Computed values

In experiments on MnB2 (P6/mmm), the volume is 7.93 Å³/atom (diffraction). Calculations on AlB2-type MnB2 with r2SCAN yield an average volume per atom of 8 Å^3/atom.